First-principles data

## ordered In$_{1.5}$Ga$_{0.5}$O$_3$ (R3), biaxial ε$_∥$ = -1.5%, (0001) plane
DFT-PBEsol results
average electron effective mass: 0.18 m_0

## wurtzite BN
rev-vdW-DF2 results
energy relative to the P63/mmc phase: 14.20 meV per atom

## rock-salt CdO
DFT-PBEsol results
near-Fermi-level density of states (DOS, window half-width ≈ 0.2 eV): 0.045 states/eV per atom

## Pb3SnHf2O9 (P4/mmm)
PW91 results
remark: doubtful: it includes the strain energy of another functional's geometry
heat of formation: -2.23 eV per atom

## Mo1 O9 Te2 (P-3m1), under 5 GPa pressure
DFT-PBE results
lattice parameter a: 5.345 angstrom
c-axis length: 6.541 angstrom
crystal density: 5.081 g/cm3
nearest-neighbor distance averaged over all atoms: 1.886 angstrom
minimum distance from O to its nearest neighbors: 1.884 angstrom
longest O–X distance (X = first-shell neighbor): 1.895 angstrom

## Hf1 S2 Se2 Sn1, two-dimensional crystal, uniaxial strain of +3% in the sheet plane, transverse to the shortest primitive vector, no Poisson relaxation
DFT-PBE results
nearest-neighbor distance averaged over all atoms: 2.581 angstrom
vertical height h between the lowest and highest atoms: 3.093 angstrom
minimum distance from S to its nearest neighbors: 2.476 angstrom

## delafossite CuAlO2 (R-3m), -1.2% biaxial strain in the (0001) plane
DFT-PBE results
remark: without LO-TO splitting
highest-frequency Γ mode without LO–TO splitting: 738 1/cm
expt.: unstrained CuAlO2 (rhombohedral delafossite, R-3m): highest zone-centre phonon = 767.2 cm⁻¹ (Raman spectroscopy)

## ordered Ge$_{1.5}$Si$_{1.5}$N$_4$ (P-6), biaxial ε$_∥$ = +1%, (0001) plane
MS2 results
average electron effective mass: 0.33 m_0

## SrCaCd4Sb4 (C2/m)
DFT-PBEsol results
mean atomic volume: 28.8 Å3/atom

## Sb2 Te3, two-dimensional crystal, -1.6% uniaxial strain along the shortest lattice vector
HSE06@PBE results
ionization potential: 5.14 eV

## Co1 Pd1 Si2 (P2$_1$), biaxial ε$_∥$ = +1.6%, (001) plane
DFT-PBE results
near-Fermi-level density of states (DOS, window half-width ≈ 0.2 eV): 0.447 states/eV per atom
strain energy per atom: 3.767 meV per atom
mean biaxial stress (tension positive): 2.937 GPa

## O4 Pb3 Zn1 (P4mm)
PBE+D3(BJ) results
mean atomic volume: 18.4 Å3/atom